magnesium zinc sulfide (Mg$_{3}$ZnS$_{4}$) (space group P$\bar{4}$3m) / DFT (r2SCAN) / net spin moment: 0.0 μB per atom
MgBeS2 (space group Pna21) / DFT (r2SCAN) / mass per unit volume: 2.22 g/cm^3 / energy relative to competing phases: 55 meV per atom / E$_{coh}$: 4.25 eV per atom
silver copper oxide (AgCuO$_{3}$) (space group Cc) / hybrid DFT (HSE06) / computed lowest direct bandgap: 1.88 eV / mass per unit volume: 6.40 g/cm^3 / energy relative to competing phases: 322 meV per atom
(SF$_{3}$)(BF$_{4}$) (trifluorosulfonium tetrafluoroborate) (space group Pnma) / DFT (r2SCAN) / V/N: 13 Å³ per atom; vs experiment: volume = 13.77 Å³/atom (diffraction)
CdAs$_{2}$ (cadmium diarsenide) (space group P4$_{3}$2$_{1}$2) / r2SCAN+rVV10 / mass per unit volume: 6.19 g/cm^3 / E$_{coh}$: 2.53 eV per atom / electronic density of states at the Fermi level N(E$_{F}$): 0.036 per eV per atom; vs experiment: CdAs2 (I4122): density = 5.86 g/cm³ (293 K)
intermetallic Sr$_{4}$PtBi$_{2}$ (space group I$\bar{4}$2d), temperature: 900, bands: hse06, carriers: electrons, doping: 19 / AMSET without the carriers' screening of phonons (r2SCAN's bands fitted to HSE06's, with spin-orbit coupling) / n-type Seebeck coefficient S (10¹⁹ cm⁻³, 900 K, AMSET): -395 μV K⁻¹ / maximum n-type power factor at 900 K (AMSET): 12.0 μW/(cm K²) / (S²σ)_max along the best-performing axis (n-type, T = 900 K, AMSET): 22.1 μW/(cm K²) / thermoelectric power factor (PF) anisotropy ratio, best/worst axis, with electron doping optimised for the best axis (AMSET, T = 900 K): 3.2 / maximum n-type thermoelectric figure of merit at 900 K for an assumed κ$_{L}$: 0.88
ZrBr$_{2}$ (zirconium dibromide) (space group P6$_{3}$/mmc), temperature: 900, bands: hse06, carriers: holes, doping: 19 / AMSET without the carriers' screening of phonons (r2SCAN's bands fitted to HSE06's, with spin-orbit coupling) / AMSET thermopower at 900 K for 10¹⁹ cm⁻³ hole doping: 481 μV K⁻¹ / (S²σ)_max for hole doping (AMSET, T = 900 K): 50.9 μW/(cm K²) / AMSET best-axis power factor S²σ at optimal hole doping at 900 K: 76.1 μW/(cm K²) / p-type power factor anisotropy at 900 K (AMSET, best-axis peak over worst-axis value at the same doping): 166.9 / peak p-type ZT at 900 K with an assumed lattice thermal conductivity: 2.38
LiHf$_{2}$Co$_{2}$CuSn$_{2}$ (space group R3m), temperature: 300, bands: hse06, carriers: holes, doping: 19 / strained cells' stresses (r2SCAN) / longitudinal elastic stiffness given to AMSET: 230 GPa
PbNi$_{2}$V$_{2}$O$_{8}$ (lead nickel vanadate) (space group I4$_{1}$cd), temperature: 300 / Boltzmann equation in r2SCAN+U / mode-averaged phonon linewidth normalized by frequency at 300 K in r2SCAN with a Hubbard U correction: 2.2 % / relative coherence contribution to the lattice thermal conductivity at 300 K (r2SCAN+U): 22 %
Y$_{7}$Cu$_{2}$P$_{3}$S$_{5}$ (space group P3m1) / DFT (r2SCAN) / bandwidth of hyperbolic dispersion: 0.02 eV / metric chroma (C*): 7 / L* value: 60 / a*: 6 / b* (yellowness/blueness): 4 / lowest principal plasma energy: 1.91 eV
B$_{2}$AsP (space group P$\bar{4}$2c) / hybrid DFT (HSE06) / net spin moment: 0.0 μB per atom
Be19CrO20 (space group P42/mmc) / r2SCAN+U / mass per unit volume: 3.20 g/cm^3 / energy relative to competing phases: 20 meV per atom
trigonal RbK₂Na₆Bi₃ (space group P-3m1) / r2SCAN+rVV10 / bulk modulus K: 19 GPa
rhodium iridium sulfide (RhIrS$_{3}$) (space group Pca2$_{1}$), temperature: 600, bands: hse06, carriers: electrons, doping: 19 / strained cells' stresses (r2SCAN+rVV10) / longitudinal elastic stiffness given to AMSET: 312 GPa
rubidium gold tin telluride (RbAuSnTe$_{3}$) (space group Ibam) / hybrid DFT (HSE06) / computed lowest direct bandgap: 1.48 eV
calcium titanium oxide (CaTiO$_{2}$) (space group P6$_{3}$/mmc), temperature: 300 / hybrid DFT (HSE06) / c-axis lattice thermal conductivity at 300 K from the Boltzmann transport equation with HSE06: 25.37 W/(m·K) / HSE06 isotope effect P = κ$_{pure}$/κ$_{nat}$ − 1 on the lattice thermal conductivity at 300 K: 5.0 %